compound  symmetry  case  theory  remark  result  experiment
rhombohedral Zr₂AuC  R3̄m  -  PBEsol  -  C13 124.8 GPa; C33 244.4 GPa; C44 76.37 GPa; direction-averaged Drude plasma frequency 3.770 eV; Drude plasma frequency for light polarized in the basal plane 4.015 eV; c-axis unscreened plasma energy 3.226 eV  -
tetragonal Nb₄N₅  I4/m  +0.75% [100] uniaxial strain  HSEsol  -  calculated E_g 0.00 eV  -
monoclinic MgAgSe₂O₆  C2/m  +2.4% [100] uniaxial strain  PBEsol  -  density of states N(E) averaged over approximately E_F ± 0.2 eV 0.228 states/eV per atom; strain energy 0.644 meV/atom; tension-positive uniaxial stress 0.608 GPa  -
tetragonal Ti₄MoCu₃  P4mm  -  r2SCAN  -  E_f 0.01 eV atom⁻¹  -
γ-TeO₂  -  -3.6% strain along the [100] axis, no transverse cell relaxation  r2SCAN  -  lowest ω_opt(Γ) (< 0 if imaginary) 59.54 cm-1; ε_∞ (isotropic average) 4.754; n_avg (long-wavelength limit, mean over directions) 2.180  unstrained TeO2 (P41212): refractive index = 2.26 (at 633 nm); unstrained TeO2 (alpha, tetragonal paratellurite, P41212): electronic permittivity = 5.38 (single crystal, along c, 300 K, FT-IR reflectance)
monoclinic NaLuAs₂O₇  C2  -  HSE06  -  calculated E_g 5.68 eV  -
rhombohedral AlTe  R3̄m  (0001) biaxial strain, ε = +0.75%  HSE06+D3(BJ)  -  calculated E_g 1.58 eV  -
tetragonal ZrZnIn₂  P4/mmm  -  r2SCAN  -  cell parameter a 4.320 Å; c lattice constant 4.287 Å; mass density 8.016 g/cm³; average distance from each atom to its closest neighbor 3.043 Å; In–neighbour distance averaged over the 12 closest atoms 3.047 Å  -
CaMgSF2  P4mm  -  PET-MAD-S 1.6 (machine-learned potential)  -  lowest ω_opt(Γ) (< 0 if imaginary) 134.0 cm-1; average lattice thermal conductivity at 300 K 6.537 W/m·K; phonon thermal conductivity perpendicular to the c-axis at 300 K 7.276 W/m·K; c-axis lattice thermal conductivity at 300 K 5.059 W/m·K; isotopically pure lattice thermal conductivity κ_pure at 300 K, averaged over x, y and z 6.588 W/m·K  -
orthorhombic HfNb₃C₄  Cmmm  -  r2SCAN-L  -  density of states N(E) averaged over approximately E_F ± 0.2 eV 0.362 states/eV per atom  -
Rb4HCl2Br  P2/m  +0.5% uniaxial strain along [100]  HSE06  without LO-TO splitting  ω_max(Γ) 435 cm-1  -
cubic YOF  F4̄3m  -  PBEsol  without LO-TO splitting  ω_max(Γ) 429 cm-1  -
orthorhombic BaSrZnAs₂  Cmc2₁  -  PBEsol  without LO-TO splitting  ω_max(Γ) 188 cm-1  -
YSc2In2N5  Cm  +4.5% biaxial strain in the (001) plane, other dimensions held  PBEsol  -  calculated E_g 1.21 eV  -
SrAuSn  P63/mmc  on the lattice of BaAuSn  PBEsol  -  electronic mean free path ℓ at 300 K 1.779 nm  -
monoclinic ScNbO₄  C2/c  -  r2SCAN  doubtful: it includes the strain energy of another functional's geometry  E_f -3.38 eV atom⁻¹  -
orthorhombic Zn₆SeSTe₄  I222  -  HSE06  -  E_f -0.52 eV atom⁻¹  -
C3Ge2Si  P3m1  -  r2SCAN+rVV10  -  E_f 0.10 eV atom⁻¹  -
trigonal Sr₂LaFe₂RuO₉  P3̄m1  -  SOGGA  -  net magnetic moment μ 0.61 μB per atom  -
tetragonal La₃Ni₂Au  P4/mmm  -  HSE06  without LO-TO splitting  ω_max(Γ) 114 cm-1  -
orthorhombic Li₂PbSSe₂  Cmc2₁  -  rSCAN  doubtful: it includes the strain energy of another functional's geometry  E_f -0.82 eV atom⁻¹  -
rhombohedral Y₆BiO₁₂  R3̄  -0.8% [0001] uniaxial strain  HSE06  -  calculated E_g 0.00 eV  -
V6Mo  R-3  +3% biaxial strain in the (0001) plane, other dimensions held  PBEsol  without LO-TO splitting  ω_max(Γ) 226 cm-1  -
rhombohedral Sr₂BiSbO₆  R3̄  -  vdW-DF3-opt2  doubtful  harmonic average of the effective mass of holes over crystal directions 1.307 m_0  -
trigonal MgZnO₂  P3m1  (0001) biaxial strain, ε = +1%  PBEsol  -  volume per atom 11.9 A^3/atom  -
tetragonal MnGaAl₂  I4/mmm  -  HISS  -  calculated E_g 0.00 eV  -
CrNiSe2  P-31m  -  N12  not the ground state  density of states N(E) averaged over approximately E_F ± 0.4 eV 0.758 states/eV per atom; spin polarization around the Fermi energy -2.94 %; largest local magnetic moment (spin contribution) 2.529 μ_B  -
tetragonal AgNi₂Si  I4/mcm  -  SCAN  -  density of states N(E) averaged over approximately E_F ± 0.4 eV 0.463 states/eV per atom  -
SrIr2O6  P-31m  +3.6% shear strain between [11-20] and [1-100]  SevenNet-0 (machine-learned potential)  -  strain energy 1.294 meV/atom; shear stress τ 0.806 GPa  -
orthorhombic ScSbGa₂O₆  Pcc2  -  HSE06  -  maximum zone-centre phonon frequency ω_max of the modelled cell 746.2 cm-1  -
rhombohedral Mg₂Cd₃S₅  R3m  1 GPa  LDA  -  volume per atom 23.1 A^3/atom  -
trigonal AcHgO₆I  P312  (0001) biaxial strain, ε = -1.5%  r2SCAN+D3(BJ)  -  volume per atom 15.4 A^3/atom  -